Computed values

HSE06 run on Ni₂Au₂In₅Bi (space group P3m1) (remark: doubtful: it relaxed to a cell whose proportions differ from the given one's by over 8%) finished: volume = 21.0 Å³/atom
revTPSS run on Ba₂HfGeO₆ (space group P4/mmm) finished: volume = 13.1 Å³/atom
PBEsol run on Y₂Zn₂Tl (space group P4/mbm) finished: volume = 22.1 Å³/atom
r2SCAN run on Ti₂In (space group Cmcm) finished: volume = 18.4 Å³/atom
Stillinger-Weber (force field) run on beta-gallium nitride, +1.6% uniaxial strain along [110] finished: volume = 11.6 Å³/atom [experiment: unstrained GaN (P63mc): volume 11.52 Å³/atom (diffraction)]
PET-OMAD-S (machine-learned potential) run on Pb₂CdSnS₄ (space group R3̄m) finished: volume = 23.6 Å³/atom
r²SCAN+rVV10 run on Zn2Ga2S5 (space group P63/mmc) finished: volume = 19.3 Å³/atom
r2SCAN run on LaMn₂SiN (space group Cmcm), -0.75% uniaxial strain along [100] finished: volume = 16.0 Å³/atom
r²SCAN+D3(BJ) run on Al₆Te₇Se (space group Pm) finished: volume = 26.5 Å³/atom
r²SCAN+D4 run on C₁₆H₂₈CuN₂O₂ (space group C2/c) finished: volume = 8.7 Å³/atom [experiment: volume 9.14 Å³/atom (173 K, diffraction)]
PET-OMat-S (machine-learned potential) run on Nb₁₆CuPt (space group Cmmm), +1.6% biaxial strain in the (010) plane finished: volume = 18.0 Å³/atom
LDA run on CoNi₃Se₄ (space group P4̄3m), -1% biaxial strain in the (110) plane finished: volume = 16.7 Å³/atom
rVV10 run on C₁₀H₈N₂ (space group P2₁/c), +1% uniaxial strain along [001] finished: volume = 10.1 Å³/atom [experiment: unstrained C10H8N2 (P21/c): volume 10.67 Å³/atom (100 K, diffraction)]
r2SCAN run on tin telluride (SnTe) (space group Pm3̄m) finished: volume = 29.3 Å³/atom [experiment: SnTe (Fm-3m): volume 31.55 Å³/atom (diffraction)]
PBEsol run on SrSn2Se3 (space group Immm), -2.4% uniaxial strain along [010] finished: volume = 27.2 Å³/atom
MS0 run on CaTl₂Se₂O₈ (space group R3̄m) finished: volume = 16.2 Å³/atom
HSE06 run on BaBiSe₂F (space group P4/nmm), +1.5% uniaxial strain along [110] finished: volume = 27.4 Å³/atom
HISS run on ScMnF₅ (space group C2/c) finished: volume = 14.3 Å³/atom
HSE06 run on Mg6SeS2Te3 (space group P31m), +1% biaxial strain in the (0001) plane finished: volume = 28.7 Å³/atom
r2SCAN run on Ta3P4 (space group Immm) finished: volume = 15.5 Å³/atom
SevenNet-l3i5 (machine-learned potential) run on MgZnGa₂Al₂O₈ (space group Imm2), -1.5% biaxial strain in the (001) plane finished: volume = 10.1 Å³/atom
r2SCAN run on RbAgPtF₆ (space group P312) finished: volume = 19.1 Å³/atom
rev-vdW-DF2 run on VMo₂Se₄Te₂ (space group P3m1) finished: volume = 22.5 Å³/atom
PET-OMat-S (machine-learned potential) run on MoTlF₆ (space group R3̄) finished: volume = 24.3 Å³/atom
r2SCAN run on wurtzite aluminum antimonide (space group P6₃mc) finished: volume = 29.6 Å³/atom [experiment: AlSb (F-43m): volume 28.86 Å³/atom (diffraction)]
HSE06 run on FeSeO (space group P2₁/c) finished: volume = 12.1 Å³/atom
r2SCAN run on InGaWO₆ (space group P3̄1c) finished: volume = 11.4 Å³/atom
HISS run on TaRuNi₄ (space group F4̄3m) (remark: doubtful) finished: volume = 12.2 Å³/atom
r2SCAN run on Nb₃ZnIn₂ (space group P4/mmm), at 6 GPa finished: volume = 17.5 Å³/atom
HSE06 run on molybdenum monocarbide (MoC) (space group F4̄3m) finished: volume = 12.5 Å³/atom
r2SCAN run on SrPd₃Cu₂ (space group P6/mmm) finished: volume = 17.5 Å³/atom
PET-OMat-S (machine-learned potential) run on SnGe₄SiN₈ (space group I4̄) finished: volume = 12.0 Å³/atom